Formula	Symmetry	Case	measured	Theory	Remark	Result
U2Pt2Sn	P4/mbm	-	U2Pt2Sn (P42/mnm): band gap = 0 eV (a metal, no gap)	HSEsol	-	calculated E_gap 0.0 eV
(010) Tb2Mo3Si4 surface	P21/c	10.2 Å film	-	PET-OMat-S (machine-learned potential)	-	surface energy 2.0 J m-2
CaPt4Au8	C2/m	-	-	HSE06 hybrid DFT	-	DOS near E_F (about ±0.4 eV) 0.330 states/eV per atom
SiC (silicon carbide)	-	P dopant on a Si site in a sheet, 6.25% P	-	SCAN	-	net spin magnetic moment per cell 1 Bohr magnetons; largest on-site spin moment 0.252 Bohr magnetons
(11-20) NiCu2Al surface	R3m	3.9 Å film	-	r2SCAN meta-GGA	-	surface energy 1.8 J m-2
HfWSi	Pnma	Sb dopant on a Si site, 1 in 8	-	SCAN+rVV10	doubtful: it includes the strain energy of another functional's geometry	substitution energy 2.0 eV
Nb2Mo2AlC3	P63/mmc	-	-	r2SCAN meta-GGA	-	DOS near E_F (about ±0.4 eV) 0.447 states/eV per atom
ordered In0.625Al0.375As	P222	neutral Al vacancy (site 2 of 2), 32-atom cell	-	r2SCAN meta-GGA	-	average displacement of first-nearest-neighbor atoms away from the defect site -0.177 Å; displacement d_max of the most displaced host atom 0.201 Å
Rb3HCl2	P-3m1	-	-	r2SCAN meta-GGA	-	mean atomic volume 33 Å^3/atom
BaCuCrS3	P21/m	-	-	r2SCAN meta-GGA	doubtful	direction-averaged hole mass m_h (harmonic mean) 0.951 mₑ
(100) Pd2AuGa2 surface	P4/mbm	7.1 Å film	-	HSE03+SOC	-	calculated E_gap 0.0 eV
(010) YBiO4 surface	C2/c	11.0 Å film	-	vdW-DF3-opt2	doubtful: it includes the strain energy of another functional's geometry	surface energy 1.5 J m-2